1. molybdenum tin selenide MoSn2Se6 in C2/m: LDA (remark: not the ground state; doubtful: it includes the strain energy of another functional's geometry) formation energy -0.31 eV/atom
2. Ba2Si in Fm-3m, +1.5% biaxial strain in the (001) plane: rSCAN volume 44.2 Å³/atom
3. NbSTe in R3m: r²SCAN+D3(BJ) formation energy -0.88 eV/atom
4. niobium molybdenum tungsten selenide NbMo2WSe8 in Pmm2: GFN1-xTB (tight binding) volume 18.9 Å³/atom
5. LiTi3O4 in Cmmm, at 5 GPa: LDA calculated band gap 0.00 eV
6. Au3Cd in Pm-3m: optB88-vdW volume 18.7 Å³/atom [expt.: Au3Cd (P4/mmm): volume 17.46 Å³/atom (diffraction)]
7. niobium zirconium oxide NbZr2O6 in I4/mmm: PET-OMat-S (machine-learned potential) volume 11.0 Å³/atom
8. intermetallic Nb7Cu6 in R-3m: PBEsol volume 14.7 Å³/atom
9. ordered CdS0.5Se0.5 in P3m1: PBE lattice constant a 4.291 Å, lattice constant c 7.007 Å, density 4.992 g/cm³, mean distance to the nearest neighbour 2.600 Å, shortest distance from Se to its first shell of neighbours 2.658 Å, longest distance from Se to its first shell of neighbours 2.689 Å
10. lutetium vanadium chromium oxide Lu2VCrO6 in P4/mmm: PBE formation energy -2.50 eV/atom
11. scandium tantalum niobium oxide Sc2TaNbO8 in P2, -2.25% axial strain along [001] at fixed cross-section: r2SCAN mean distance to the nearest neighbour 1.939 Å, shortest distance from O to its first shell of neighbours 1.871 Å, longest distance from O to its first shell of neighbours 2.196 Å
12. MgZn2S2Se in P3m1: PBEsol hole mass (harmonic mean over directions) 0.338 m_e, shear modulus (Hill average) 24.35 GPa, Young's modulus (Hill average) 65.06 GPa, elastic constant C11 107.3 GPa, elastic constant C12 48.35 GPa
13. Sr2LaRuO6 in R-3: HSE06@PBE calculated band gap 2.32 eV
14. Ag3FBr2 in P-3m1: PBE elastic constant C44 10.30 GPa
15. gold lithium oxide AuLi7O4 in R-3m, P = 4 GPa: PBE calculated smallest direct gap 2.931 eV
16. K4ZnPAs in R3m: PET-OMAD-S (machine-learned potential) volume 34.3 Å³/atom
17. intermetallic AuCu2 in I4/mmm, +0.5% [110] uniaxial strain: PBEsol density of states within about 0.2 eV of the Fermi level 0.300 states/eV per atom, mean Fermi velocity 10.29 10⁵ m/s, energy relative to the unstrained cell 0.129 meV/atom, uniaxial stress, positive in tension 0.566 GPa
18. GeSi2N4 in Pm, (100) in-plane biaxial strain of -0.8%: PBE energy relative to the unstrained cell 2.099 meV/atom, mean in-plane stress, positive in tension -3.279 GPa
19. ordered GeS0.5Se0.5 in R-3m: optB88-vdW (remark: without LO-TO splitting) highest zone-center phonon 189 cm-1
20. half-Heusler LuNiBi in F-43m: MACE-MPA-0 (machine-learned potential) bulk modulus 95 GPa
21. MgY2NiAg in Cmmm, +1.5% biaxial strain in the (100) plane: BLYP volume 23.6 Å³/atom
22. ferroelectric orthorhombic zirconium oxide, (100) in-plane biaxial strain of +1%: PBEsol (remark: without LO-TO splitting) highest zone-center phonon 699 cm-1 [expt.: unstrained ZrO2 (monoclinic, P21/c): highest zone-centre phonon 753 cm⁻¹ (powder, Raman spectroscopy)]
23. manganese monoselenide (MnSe) in R-3m, (0001) in-plane biaxial strain of +1.5%: PET-OMat-S (machine-learned potential) volume 20.3 Å³/atom [expt.: unstrained MnSe (P63mc): volume 24.70 Å³/atom (diffraction)]
24. ordered Sn0.25Ge0.75S in C2/m, (001)-plane biaxial strain: -3%, cell clamped out of plane: PBE0 calculated band gap 0.00 eV [expt.: Sn0.25Ge0.75S (Pnma): band gap 1.4 eV (nanostructure, diffuse reflectance)]
25. Zr2N2O in P1, -4.5% uniaxial strain along [001]: PBE lattice constant a 5.537 Å, lattice constant b 5.576 Å, lattice constant c 9.799 Å, density 5.923 g/cm³, mean distance to the nearest neighbour 2.090 Å, shortest distance from Zr to its first shell of neighbours 2.053 Å
26. magnesium lead oxide MgPbO2, two-dimensional crystal, biaxial strain ε_∥ = +4%: HSE06@PBE ionization potential 5.29 eV
27. strontium hydride fluoride (SrHF) in F-43m, (001) in-plane biaxial strain of +0.75%: PBEsol density 3.682 g/cm³, mean distance to the nearest neighbour 2.508 Å, shortest distance from Sr to its first shell of neighbours 2.508 Å, longest distance from Sr to its first shell of neighbours 2.508 Å, strain normal to the (001) plane -0.511 %
28. orthorhombic YBa2Cu3O7, strained +1.5% in shear between [010] and [100]: r2SCAN density of states within about 0.4 eV of the Fermi level 0.246 states/eV per atom, energy relative to the unstrained cell 0.891 meV/atom, shear stress 1.443 GPa
29. ordered Ga0.5Al0.5N in Pmn21, -2.4% [100] uniaxial strain: PET-OMat-S (machine-learned potential) volume 11.0 Å³/atom
30. indium aluminum gallium phosphide In3AlGa2P6 in P31m, (0001) in-plane biaxial strain of +2%: PET-OMat-S (machine-learned potential) volume 24.3 Å³/atom
31. hexagonal Ni2In in P63/mmc, P = 6 GPa: PBE (remark: doubtful: the average over energy may be far from the value at the Fermi level itself, and can even change the other way) density of states within about 0.2 eV of the Fermi level 0.628 states/eV per atom
32. cubic titanium(IV) oxide in Fm-3m: optB88-vdW calculated smallest direct gap 1.828 eV [expt.: TiO2 (anatase, I41/amd): smallest direct gap 3.5 eV]